Within PBEsol, NiAs-type PdSb is found to have a calculated VBM–CBM gap of 0.00 eV. Measurements on it find a band gap of 0 eV (B8_1, a metal, no gap).

Within PET-OMat-S (machine-learned potential), Si2CSn (Pmm2) (at 10 GPa) is found to have a mean atomic volume of 16.3 Å³ per atom.

Within PBE, InBi (F-43m) (remark: doubtful: it includes the strain energy of another functional's geometry) is found to have a relative energy E<sub>rel</sub> (reference: Immm structure) of -16.50 meV per atom.

Within PBEsol, In<sub>4</sub>ScAlN<sub>6</sub> (P3m1) (under 5 GPa) (remark: without LO-TO splitting) is found to have a highest phonon wavenumber at q = 0 (without LO–TO splitting) of 766 1/cm.

Within PBEsol+D3, Mg<sub>4</sub>TeO<sub>7</sub> (F-43m) is found to have an average electron effective mass of 0.29 m0.

Within WC, GaB<sub>3</sub>N<sub>2</sub>As<sub>2</sub> (Pmm2) is found to have a calculated smallest valence-to-conduction band gap at the same k-point of 1.195 eV.

Within PBEsol, Cd<sub>2</sub>SeTe (R-3m) is found to have a density of electronic states g(E) within roughly 0.2 eV on either side of the Fermi level of 0.322 states/eV per atom and a mean Fermi speed of 4.889 10⁵ m/s.

Within PBE, PdFe (Pm-3m) (remark: not the ground state) is found to have a ΔE<sub>f</sub> of 0.06 eV per atom.

Ta<sub>3</sub>VC<sub>4</sub> (C2/m) (in the Ta<sub>3</sub>NbC<sub>4</sub> lattice) was studied in PBEsol, where its net magnetic moment μ equals 0.00 μB per atom.

ZrTaSi<sub>2</sub> (Pmmm) was studied in RPBE, where its ΔE<sub>f</sub> equals -0.34 eV per atom.

LiPF<sub>6</sub> (R-3) was studied in PBEsol, where its lattice parameter a equals 4.915 Å, its lattice parameter c equals 12.67 Å, its calculated density equals 2.855 g/cc and its nearest-neighbor distance averaged over all atoms equals 1.677 Å. Measurements on LiPF6 (R-3) find a = 4.932, c = 12.658 Å (single crystal, single-crystal XRD) and a density of 2.84 g/cm³.

Within HSE06, Rb<sub>2</sub>KScF<sub>6</sub> (I4/m) is found to have a calculated smallest valence-to-conduction band gap at the same k-point of 8.838 eV.

CrTiS4 (Cmmm) was studied in PET-OMat-S (machine-learned potential), where its mean atomic volume equals 18.6 Å³ per atom.

Within HSE06@PBE, a two-dimensional (2D) nanosheet of PdPtSe<sub>2</sub>S<sub>2</sub> (uniaxially strained by +0.75% along a shortest lattice vector) is found to have an ionization potential (IP) of 5.97 eV.

MgGeN<sub>2</sub> (Ima2) was studied in PET-OMat-S (machine-learned potential), where its ΔE<sub>f</sub> equals -0.27 eV per atom.

Li2LuCl5 (I4/m) (-2.25% uniaxial strain along [110]) was studied in WC (remark: doubtful), where its average electron effective mass equals 1.10 m0.